DFT results

| formula | symmetry | functional | volume [Å³/atom] | measured |
|---|---|---|---|---|
| Tl$_4$Nb$_2$S$_{11}$ | P$\bar{1}$, No. 2 | DFT (r2SCAN) | 26.7 | volume 25.44 Å³/atom (diffraction) |